Experiment gives Si3N4 (P63/m) a = 7.601, c = 2.906 Å (200 K, diffraction) and a density of 3.19 g/cm³ (β, x-ray diffraction).
Q: What does PBE give for beta-Si3N4 (P63/m) (started as P63/m)?
A: The lattice constant a is 7.665 Å, the lattice constant c is 2.927 Å, the density is 3.128 g/cm³, the mean distance to the nearest neighbour is 1.745 Å and the shortest distance from Si to another atom is 1.743 Å.

Task: estimate the r²SCAN result for BST50 (P4/mmm).
Answer: mean electron mass 0.62 m_e

Task: estimate the r²SCAN result for V4TiSi3 (I4/mcm).
Answer: volume 13.2 Å³/atom

Task: estimate the PBE result for Pb2HfZrO6 (P4/mmm).
Answer: theoretical band gap 2.42 eV

Task: estimate the PBEsol result for TaPd (P4/nmm) (remark: doubtful: it includes the strain energy of another functional's geometry).
Answer: energy of formation -0.36 eV/atom

Task: estimate the r²SCAN result for AlGaNi6 (P4/mmm) (at p = 3 GPa).
Answer: density of states within about 0.2 eV of the Fermi level 0.574 states/eV per atom, spin polarisation near the Fermi level -62.09 % and largest spin moment on one atom 0.333 μB

Task: estimate the r²SCAN result for Ruddlesden-Popper ZrSr2O4 (I4/mmm) (+0.8% (001) biaxial strain).
Answer: strain normal to the (001) plane -0.485 %

Task: estimate the MACE-MPA-0 (machine-learned potential) result for HfGeSi2N4O2 (P1) (remark: without LO-TO splitting).
Answer: top optical phonon 905 cm-1

Task: estimate the rVV10 result for MoSnS2Se2 (P3m1) (+1.5% (0001) biaxial strain).
Answer: theoretical band gap 0.00 eV

Experimentally, SnO (P4/nmm) has a volume of 18.13 Å³/atom (296 K, diffraction).
Q: What does LDA give for tin monoxide (Pmn21)?
A: The volume is 17.3 Å³/atom.

Q: What does PET-OMAD-S (machine-learned potential) give for Ga2AsSb (P3m1)?
A: The volume is 25.6 Å³/atom.

Task: estimate the PBE+D3(BJ) result for MoTaSe4 (P-6m2) (-2.25% biaxial (0001) strain at constant perpendicular cell length).
Answer: density of states within about 0.2 eV of the Fermi level 0.449 states/eV per atom, energy relative to the unstrained cell 15.22 meV/atom and mean in-plane stress, positive in tension -5.340 GPa

Task: estimate the PBE result for CoSc6Te2 (P-62m).
Answer: density of states within about 0.2 eV of the Fermi level 1.235 states/eV per atom

Q: What does HSE06 give for a two-dimensional structure of Bi3SbTe6 (biaxial strain ε∥ = -1.5%)?
A: The theoretical smallest direct gap is 1.561 eV.

Experimentally, NaMnO2 (P-1) has an ordered moment of 2.92 μB (for Mn, neutron powder diffraction).
Q: What does vdW-DF give for NaMnO2 (P-1)?
A: The largest spin moment on one atom is 3.460 μB.

Q: What does SevenNet-0 (machine-learned potential) give for titanium orthosilicate (C2221)?
A: The lowest optical phonon at the zone centre (negative if imaginary) is 25.78 cm⁻¹.

In experiments on unstrained SrHfO3 (cubic perovskite, Pm-3m), the band gap is 6.1 eV.
Q: What does HSE06@PBE give for strontium hafnate (Imma) (-3% (001) biaxial strain)?
A: The theoretical band gap is 5.62 eV.

Q: What does PBEsol give for ZrSi5C3Ge3 (Pm)?
A: The energy of formation is 0.19 eV/atom.

Task: estimate the MACE-MPA-0 (machine-learned potential) result for ZnHgCdSe3 (Imm2).
Answer: volume 28.2 Å³/atom

Q: What does B3LYP give for TlAlS2 (P63/mmc)?
A: The theoretical smallest direct gap is 2.532 eV.

Experiment gives unstrained In2EuAs2 (P63/mmc) a volume of 27.42 Å³/atom (90 K, diffraction).
Q: What does PBEsol give for In2EuAs2 (P63/mmc) (ε_[1-100] = +1%, uniaxial)?
A: The volume is 27.0 Å³/atom.

Q: What does HSE06@PBE give for c-sodium thioantimonate (ε_[111] = -1%, uniaxial)?
A: The theoretical smallest direct gap is 2.984 eV.

In the lab, unstrained CdTe (F-43m) shows a volume of 34.01 Å³/atom (diffraction).
Q: What does r²SCAN+rVV10 give for hexagonal cadmium telluride (P63mc) (-0.8% (0001) biaxial strain)?
A: The volume is 34.4 Å³/atom.

Task: estimate the vdW-DF-cx result for In3TiO6 (R3).
Answer: net moment 0.00 μB/atom